First-principles data

- Lu3Bi5O12 in I-43m: HSE06 hybrid DFT calculated least direct gap 3.87 eV
- tetragonal NbErBa₂O₆ in I4/m, #87: HSE06 hybrid DFT (remark: 4f levels left out) calculated least direct gap 4.56 eV, calculated band gap with spin-orbit coupling 4.52 eV
- CsTi3O6 in Cm: r2SCAN meta-GGA calculated least direct gap 0.24 eV
- orthorhombic Ta₂Ag₃Cs₆AsTe₄S₈ in Fddd, #70: HSE06 hybrid DFT calculated least direct gap 0.37 eV, calculated band gap with spin-orbit coupling 0.51 eV
- rhombohedral Zn₃Li₄S₅ in R3m, #160: r2SCAN meta-GGA calculated least direct gap 2.78 eV
- monoclinic AgPH₂S in P2, #3: r2SCANh calculated least direct gap 3.11 eV, density 3.22 g/cm³, energy above competing phases 32 meV/atom
- monoclinic P₄O₆ in P2₁/m, #11: HSE06 hybrid DFT calculated least direct gap 4.73 eV
- monoclinic K₈Zn₄Ge₄O₁₇ in P2₁, #4: HSE06 hybrid DFT calculated least direct gap 4.62 eV
- tetragonal BiAg₂IF₄ in P4/mmm, #123: HSE06 hybrid DFT calculated least direct gap 2.00 eV, calculated band gap with spin-orbit coupling 1.38 eV, density 7.37 g/cm³, energy above competing phases 27 meV/atom
- trigonal YF₃ in P-3c1, #165: HSE06 hybrid DFT calculated least direct gap 10.02 eV, calculated band gap with spin-orbit coupling 10.01 eV
- orthorhombic Al₂CeN₃ in Cmc2₁, #36: HSE06 hybrid DFT calculated least direct gap 2.19 eV, calculated band gap with spin-orbit coupling 2.12 eV
- PbBiVO5 in C2/m: HSE06 hybrid DFT calculated least direct gap 3.93 eV, calculated band gap with spin-orbit coupling 3.48 eV
- cubic Fe₃Na₃Te₂O₁₂ in Ia-3d, #230: r2SCAN+U calculated least direct gap 2.90 eV, calculated band gap with spin-orbit coupling 2.89 eV
- trigonal CdPbTeO₆ in P321, #150: HSE06 hybrid DFT calculated least direct gap 1.65 eV
- rhombohedral ThCeO₄ in R-3m, #166: HSE06 hybrid DFT calculated least direct gap 3.65 eV
- monoclinic TaS₂Cl₂ in C2/m, #12: HSE06 hybrid DFT calculated least direct gap 2.35 eV, calculated band gap with spin-orbit coupling 2.32 eV
- monoclinic Ni₅SiO₇ in C2/m, #12: r2SCAN+U calculated least direct gap 2.82 eV
- NH4AgMg2F6 in I-42m: HSE06 hybrid DFT calculated least direct gap 5.84 eV, calculated band gap with spin-orbit coupling 5.01 eV, density 3.71 g/cm³, energy above competing phases 63 meV/atom
- trigonal AlSc₂SiSe₄ in P-3m1, #164: HSE06 hybrid DFT calculated least direct gap 1.56 eV, calculated band gap with spin-orbit coupling 0.91 eV, density 3.71 g/cm³, energy above competing phases 44 meV/atom
- monoclinic Si₄TeSe₇ in P2, #3: HSE06 hybrid DFT calculated least direct gap 2.95 eV, calculated band gap with spin-orbit coupling 2.84 eV
- tetragonal AlAs in P4₂/mnm, #136: HSE06 hybrid DFT calculated least direct gap 2.27 eV; vs experiment: AlAs (F-43m): smallest direct gap = 3.1 eV
- rhombohedral SnPdRhHf₂As in R3m, #160: r2SCAN meta-GGA calculated least direct gap 1.08 eV
- liebenbergite (Ni₂SiO₄): r2SCAN+U calculated least direct gap 3.90 eV
- triclinic AgBi₂SbO₁₀Te₂ in P-1, #2: HSE06 hybrid DFT calculated least direct gap 3.95 eV, calculated band gap with spin-orbit coupling 3.71 eV, density 7.42 g/cm³, energy above competing phases 50 meV/atom
- cubic In₄SiTe₄ in Pa-3, #205: HSE06 hybrid DFT calculated least direct gap 1.36 eV
- CaHg2Cd2O4(OH)Cl in C2/m: HSE06+D3 calculated least direct gap 3.27 eV, calculated band gap with spin-orbit coupling 3.29 eV, density 6.73 g/cm³, energy above competing phases 9 meV/atom
- rhombohedral Y₂Te₃ in R-3m, #166: vdW-DF3-opt2 calculated least direct gap 1.48 eV
- triclinic Sn₄In₇Zn₄MoSb₁₅Br in P1, #1: r2SCANh calculated least direct gap 0.65 eV, density 5.65 g/cm³, energy above competing phases 95 meV/atom
- Ba3As2S6 in R3c: HSE06 hybrid DFT calculated least direct gap 3.07 eV
- monoclinic AlGa₃O₆ in P2/c, #13: HSE06 hybrid DFT calculated least direct gap 4.63 eV, calculated band gap with spin-orbit coupling 4.61 eV, density 5.42 g/cm³, energy above competing phases 2 meV/atom; vs experiment: Al0.5Ga1.5O3 (alloy, monoclinic beta, C2/m): band gap = 5.15 eV (film, XPS energy loss onset)
- rhombohedral InRbO₂ in R-3m, #166: HSE06 hybrid DFT calculated least direct gap 3.79 eV, calculated band gap with spin-orbit coupling 3.61 eV
- rhombohedral AlSi₂P in R3m, #160: HSE06 hybrid DFT calculated least direct gap 2.28 eV